* GaAl2Sb3 in Cc: r2SCAN+D3(BJ)-ATM calculated widest gap near the Fermi level 1.292 eV, calculated gap between filled and empty levels 1.292 eV
* Ba2Bi2O7 in Imma, As substituting for Bi (site 1 of 2), 1 in 8: HSE06 hybrid DFT calculated widest gap near the Fermi level 1.446 eV, calculated gap between filled and empty levels 1.446 eV
* ordered Ga0.375Al0.625As in Pm: r2SCAN+rVV10 calculated widest gap near the Fermi level 1.717 eV, calculated gap between filled and empty levels 1.717 eV
* wolframite-type GaTaO4, C_O (next to 2 Ga and 1 Ta), dopant: C, 3.12%: GGA-PBEsol calculated widest gap near the Fermi level 1.917 eV, calculated gap between filled and empty levels 1.917 eV; vs experiment: undoped GaTaO4 (P2/c): band gap = 4.61 eV (powder, diffuse reflectance)
* MnC4N6 in P4_2/mnm: HSE06 hybrid DFT (remark: not the ground state) calculated widest gap near the Fermi level 4.793 eV, calculated gap between filled and empty levels 4.793 eV, largest spin moment on one atom 4.439 μB; vs experiment: MnC4N6 (Pnnm): ordered moment = 4.61 μB (for Mn, neutron powder diffraction)
* K2CuIrH6 in P-3m1: GGA-PBEsol calculated widest gap near the Fermi level 1.706 eV, calculated gap between filled and empty levels 1.706 eV
* indium gallium aluminum antimonide InGaAl3Sb5 in P1: HSE06 hybrid DFT calculated widest gap near the Fermi level 1.359 eV, calculated gap between filled and empty levels 1.359 eV
* calcium tantalum oxide Ca2Ta2O7 in C2/m: M08-HX calculated widest gap near the Fermi level 8.449 eV, calculated gap between filled and empty levels 8.449 eV
* cubic perovskite BaZrO3, Na_Zr, site fraction 1/8: GGA-PBEsol (remark: doubtful: the moment doesn't fit the electron count, so bands are partly filled on this k-mesh) calculated widest gap near the Fermi level 3.249 eV, calculated gap between filled and empty levels 0.000 eV; vs experiment: undoped BaZrO3 (cubic perovskite, Pm-3m): band gap = 5.3 eV
* thallium copper selenide TlCuSe in P4/nmm: HSE06 hybrid DFT calculated widest gap near the Fermi level 0.432 eV, calculated gap between filled and empty levels 0.432 eV; vs experiment: TlCuSe (P4/nmm): band gap = 0.56 eV (polycrystal, doped, Arrhenius fit of Hall carrier density)
* Ba3SSe2 in C2/c, neutral Se_i, 36 atoms/cell: PBE0 calculated widest gap near the Fermi level 3.569 eV, calculated gap between filled and empty levels 3.569 eV
* yttrium scandium indium nitride Y3Sc3In2N8 in R-3m, O_N (site 3 of 4), site fraction 1/24: r2SCAN+D3(BJ)-ATM calculated widest gap near the Fermi level 0.896 eV, calculated gap between filled and empty levels 0.000 eV
* Ca4AsS2Cl in I4/mmm, Si_As, site fraction 1/4: TASK calculated widest gap near the Fermi level 1.060 eV, calculated gap between filled and empty levels 0.579 eV
* rock-salt PbTe, Ni_Pb, site fraction 1/16: r2SCANh calculated widest gap near the Fermi level 1.219 eV, calculated gap between filled and empty levels 1.219 eV, net spin moment of the cell 2 μB, largest spin moment on one atom 1.478 μB; vs experiment: undoped PbTe (Fm-3m): band gap = 0.31 eV (direct)
* Ga2Al2BAs5 in Cm: mTASK calculated widest gap near the Fermi level 1.613 eV, calculated gap between filled and empty levels 1.613 eV
* PbCd3SeTe3 in Pmm2: DD-r2SCANH calculated widest gap near the Fermi level 2.026 eV, calculated gap between filled and empty levels 2.026 eV